Simulation summary

| Crystal | Symmetry | System | Theory | Remark | Result | expt. |
|---|---|---|---|---|---|---|
| calcite-type gallium orthoborate | - | - | HSE06@PBE | - | theoretical largest gap near EF 5.554 eV; theoretical energy of the lowest unoccupied state relative to the highest occupied state 5.554 eV | - |
| WSiC2 | P3m1 | - | PET-OMat-S (machine-learned potential) | - | polycrystalline shear modulus in the Voigt-Reuss-Hill approximation 82.29 GPa; isotropic Young's modulus in the Voigt–Reuss–Hill (VRH) scheme 219.1 GPa; single-crystal elastic constant C11 339.4 GPa; single-crystal elastic constant C12 184.1 GPa; single-crystal elastic constant C13 110.1 GPa; single-crystal elastic constant C33 460.9 GPa | - |
| orthorhombic Nb1 Si2 Ti1(0 1 0) slab | Cmmm | 6.7 Å film | PBEsol | - | mean nearest-neighbour (NN) spacing 2.573 Å; film thickness measured between the outermost atomic centers 4.406 Å; min. internuclear distance 2.562 Å | - |
| rock-salt ZrN | Fm-3m | - | rev-vdW-DF2 | - | V/N 12.0 Å^3/atom | volume = 11.99 Å³/atom (diffraction) |
| orthorhombic Al1 As3 Ga2(0 1 0) slab | Imm2 | 6.0 Å film | LDA | - | EA 5.21 eV | - |
| anatase-type iridium(IV) oxide(1 1 0) slab | - | 8.2 Å film | r2SCAN+D3(BJ) | - | work function φ 6.30 eV | - |
| rhombohedral C5 Nb3 Ta2 | R3̄m | point defect W_Ta, 1 in 8 | PBE | - | energy of substitution 1.66 eV | - |
| monoclinic Al1 In1 Sb2 | Cm | point defect Hf_In (site 1 of 2), 25% Hf | PBEsol | - | unit-cell edge length a 14.86 Å; lattice constant b 4.469 Å; lattice parameter c 7.803 Å; mean dopant–neighbour distance over the 4 closest atoms 2.782 Å; relative change in volume per atom 0.283 % | - |
| rhombohedral Al4 Cu1 Ru1 | R3̄m | - | PET-MAD-S 1.6 (machine-learned potential) | - | V/N 16.4 Å^3/atom | - |
| rhombohedral Al2 As1 P1 | R3m | point defect Zn_Al (next to 1 As and 3 P), under +4.5% of biaxial strain in the (0001) plane ({111} on the underlying cubic axes), 1 in 14 | MACE-MPA-0 (machine-learned potential) | - | energy of substitution 0.62 eV | - |
| monoclinic As1 Li6 O8 Sb1 | P2 | - | PBE+D3(BJ) | - | theoretical largest gap near EF 3.228 eV; theoretical energy of the lowest unoccupied state relative to the highest occupied state 3.228 eV | - |
| CuAlSiSe4 | C2 | Mg substituting for Cu, 1 in 6 | PBEsol | doubtful | mean density of states in a window of roughly ±0.4 eV centred on EF 0.254 states/eV per atom | - |
| tetragonal Li1 P1 Si1 Zr1 | P4/nmm | point defect Cd_Li, 1 in 8 | LDA | - | unit-cell edge length a 3.552 Å; lattice parameter c 9.668 Å; mean dopant–neighbour distance over the 8 closest atoms 2.563 Å; relative change in volume per atom 1.610 % | - |
| cubic K₂Sn₂O₃ | - | point defect Kᵢ⁰, 28-atom cell, from the pure elements | SevenNet-0 (machine-learned potential) | - | defect formation energy 1.52 eV | - |
| wurtzite cadmium(II) telluride(101̄0) slab | P6₃mc | 4.0 Å film | PBE | - | surface energy per unit area 0.16 J/m² | - |
| orthorhombic Ir1 O5 W1 | Amm2 | point defect Ta_W, 1 in 4 | PET-OMAD-S (machine-learned potential) | - | energy of substitution -2.44 eV | - |
| MgZn2HgSe4 | Pmm2 | - | LDA | - | effective mass of electrons 0.08 m0 | - |
| tetragonal Al1 Ga1 P2 | P4̄m2 | point defect V_Al⁰, 32-atom cell, from the pure elements | PET-OMat-S (machine-learned potential) | - | defect formation energy 4.99 eV | - |
| monoclinic S3 Se1 Zn4 | Pm | point defect Cl_S (site 3 of 3), 16.7% Cl | r2SCAN | - | theoretical largest gap near EF 2.176 eV; theoretical energy of the lowest unoccupied state relative to the highest occupied state 0.000 eV | - |
| cubic caesium hafnium chloride | Fm3̄m | - | HSE06@PBE | - | theoretical band gap Eg 5.73 eV | optical gap = 5.6 eV (powder, photoluminescence excitation maximum of the intrinsic 375 nm emission) |
| β-gallium sesquioxide(1 1 0) slab | - | 9.0 Å film | PBE0@PBE | doubtful: the cells may differ in a second way, such as a distortion that only some of them made, so their differences needn't come from the stated change | theoretical band gap Eg 4.20 eV | bulk Ga2O3 (β, C2/m): band gap = 4.8 eV (298 K) |
| orthorhombic Al4 Ti1 W1 | Amm2 | point defect W_Ti⁰, 36-atom cell, from the pure elements | PBE | - | defect formation energy 1.53 eV | - |
| orthorhombic Co2 Mn1 Ni1 | Pmm2 | - | PBE | - | net magnetization 1.39 μ_B/atom | - |
| ScGaN2 | P3m1 | - | HSE06 | - | theoretical band gap Eg 3.48 eV | - |
| hexagonal N2 Ta1 Zr1 | P6̄m2 | - | PBE | - | incompressibility 286 GPa | - |
| tetragonal Br1 I1 K2 | P4/mmm | - | PBE+rVV10L | doubtful: it includes the strain energy of another functional's geometry | ΔEf -1.72 eV per atom | - |
| Cd2STe | P3m1 | - | PBEsol | - | unit-cell edge length a 4.352 Å; lattice parameter c 7.147 Å; calculated density 5.446 g cm⁻³; mean nearest-neighbour (NN) spacing 2.600 Å; average distance d_avg from S to the 4 nearest atoms 2.582 Å | - |
| BaPbV2Se6 | P-6m2 | - | PET-OMat-S (machine-learned potential) | - | V/N 24.8 Å^3/atom | - |
| monoclinic Cd1 O2 Zn1(0 1 0) slab | Cm | 8.5 Å film | PBEsol | - | ionization energy 5.91 eV | - |
| Ca2Si | Fm-3m | (111) surface, 8.3 Å film | r2SCAN | - | surface energy per unit area 0.55 J/m² | - |
| tetragonal sodium acid fluoride | I4/mcm | point defect V_Na⁰, 32-atom cell, from the pure elements | PET-OMat-S (machine-learned potential) | - | defect formation energy 5.16 eV | - |
| triclinic Ge1 O8 Si2 Sn1 | P1 | - | rigid-ion Morse (force field) | - | incompressibility 3 GPa | - |